| Crystal | Symmetry | System | measured | Method | Remark | Theoretical E<sub>gap</sub> [eV] |
|---|---|---|---|---|---|---|
| In<sub>3</sub>Ru | #136 | - | - | CAM-B3LYP | - | 2.88 |
| SnPbTe<sub>2</sub> | #2 | P-1-ordered | - | LDA | - | 0.20 |
| ZrSnSi2O8 | I-4 | -3% biaxial strain in the (001) plane | - | mBJ | - | 4.74 |
| rhombohedral perovskite lanthanum aluminum oxide | - | - | band gap = 5.6 eV (perovskite) | rev-vdW-DF2 | - | 4.02 |
| PbCa<sub>3</sub>H<sub>2</sub> | #63 | - | - | HSE06 | - | 0.51 |
| Mn<sub>2</sub>Zr<sub>2</sub>CSn<sub>2</sub> | #139 | - | - | MS0 | - | 0.00 |
| zinc diphosphide | #160 | with the lattice vectors of HgP<sub>2</sub> | unstrained ZnP2 (P43212): band gap = 2.1 eV (single crystal, indirect gap) | optPBE-vdW | - | 0.40 |
| Hf<sub>12</sub>Te<sub>3</sub>S | #1 | (001) plane strained biaxially by +2.4% | - | HSE06 | - | 0.00 |
| Mo<sub>7</sub>Ta | #71 | - | - | HISS | - | 0.00 |
| LuMn6Se8 | Fm-3m | - | - | PBEsol+DMFT | not the ground state | 0.00 |
| Pb<sub>6</sub>Se<sub>5</sub>Te | #164 | - | - | LDA | - | 0.35 |
| C<sub>28</sub>H<sub>12</sub>F<sub>4</sub>N<sub>4</sub>O<sub>2</sub>S<sub>2</sub> | #2 | 2 GPa | - | r²SCAN+D3(BJ)-ATM | - | 0.37 |
| CeCs<sub>2</sub>I<sub>6</sub> | #164 | - | - | M06-SX | - | 2.19 |
| Cu2V2Se3S3 | Pm | +1.5% uniaxial strain along [001], other dimensions held | - | r²SCAN+D3(BJ) | - | 0.00 |
| Sn<sub>4</sub>Pd | #68 | +3% equibiaxial strain in (001), other strain components zero | - | PBEsol | - | 0.00 |
| TiRh2B4 | Immm | - | - | BLYP | - | 0.00 |
| AgLuS<sub>2</sub> | #109 | - | - | PBEsol+D3(BJ) | - | 0.68 |
| CsRbCd2SbAs | P1 | - | - | HSE06 | - | 0.49 |
| Al<sub>4</sub>PtCoRh<sub>2</sub> | #166 | (0001) plane strained biaxially by -2% | - | HISS | - | 0.00 |
| ZnLuAlS4 | I-4 | - | - | DSH | - | 4.35 |
| Pt<sub>7</sub>Mn | #139 | uniaxial strain ∥ [110]: +1% | - | PBEsol+DMFT | - | 0.00 |
| HgRbCsTe | #216 | - | - | GW (G₀W₀@r²SCAN) | - | 2.97 |
| InAu<sub>6</sub> | #148 | - | - | HSEsol | - | 0.00 |
| BiNi<sub>6</sub>Cr | #123 | - | - | PBEsol | - | 0.00 |